Simulation summary

[PBEsol] Ti₂MoPd (Fm-3m), (1 1 0)-oriented surface, 11.0-Å-thick slab: specific surface energy = 2.4 J/m²
[PBEsol] MgMnCr₄Se₈ (I-4m2), titanium atom occupying a chromium lattice site, sublattice concentration 1/8: total magnetization of the cell = 30 Bohr magnetons, largest local magnetic moment (spin contribution) = 4.034 Bohr magnetons
[LDA] Ca2Ni4PAs3 (P-4m2), S substituting for P, 1 in 4: D(E) averaged from about 0.4 eV below to about 0.4 eV above E_F = 0.585 states/eV per atom
[r2SCAN] SrZrTeO₆ (P312), neutral native zirconium interstitial, 27-atom host supercell: displacement d_max of the most displaced host atom = 0.483 Å
[HSE06] Zn3WN4 (I-42m), As substituting for N, 1 in 16: theoretical max. energy gap near E_F = 1.999 eV, theoretical energy gap between occupied and unoccupied states = 1.999 eV; vs experiment: undoped Zn3WN4 (Pmn21): band gap 4.0 eV (powder, diffuse reflectance)
[PBEsol] perovskite GdTiO₃, (0 0 1)-oriented surface, 8.0-Å-thick slab: theoretical bandgap energy = 0.0 eV
[PBEsol] Hf₃Zr₅N₈ (P-1), sulfur atom occupying a nitrogen lattice site (site 2 of 4), sublattice concentration 1/16: substitutional energy = 2.5 eV
[HSE06] LaRu2B2, (010) film, about 9 Å thick: theoretical bandgap energy = 0.0 eV
[RS-DDH] WMoS2Se2 (Pmm2): theoretical max. energy gap near E_F = 1.095 eV, theoretical energy gap between occupied and unoccupied states = 1.095 eV; vs experiment: WMoS2Se2 (alloy, P63/mmc): optical gap 1.74 eV (nanostructure, UV-Vis absorbance)
[PBEsol] Y₂Ir₃GaSi₄ (P-4m2), aluminum atom occupying a gallium lattice site, sublattice concentration 1/4: D(E) averaged from about 0.4 eV below to about 0.4 eV above E_F = 0.471 states/eV per atom
[HSE06] Ti₈C₅ (R-3m), platinum atom occupying a titanium lattice site (3-fold site), sublattice concentration 1/16: D(E) averaged from about 0.4 eV below to about 0.4 eV above E_F = 0.371 states/eV per atom
[optB88-vdW] TcF₂Cl₂ (Cmmm), neutral chlorine antisite on the technetium site, 30-atom host supercell: D(E) averaged from about 0.4 eV below to about 0.4 eV above E_F = 0.891 states/eV per atom
[r2SCAN] SrNi₂Ga₂ (Fddd): cell volume per atom = 19 A^3/atom
[EV93] Fe₅Si (P-3m1): total magnetic moment per atom = 1.7 μB/atom
[r2SCAN] VNi₃ (P6₃/mmc): length of lattice vector a = 4.938 Å, unit-cell edge length c = 4.116 Å, crystallographic density D_x = 8.674 g/cm3, mean nearest-neighbour (NN) spacing = 2.464 Å, shortest interatomic distance = 2.462 Å
[HSEsol] MgZnO₂ (I4₁/amd), (0 0 1)-oriented surface, 10.6-Å-thick slab: theoretical minimum direct energy gap = 4.398 eV; vs experiment: MgZnO2 (alloy, P63mc): band gap 4.5 eV (film)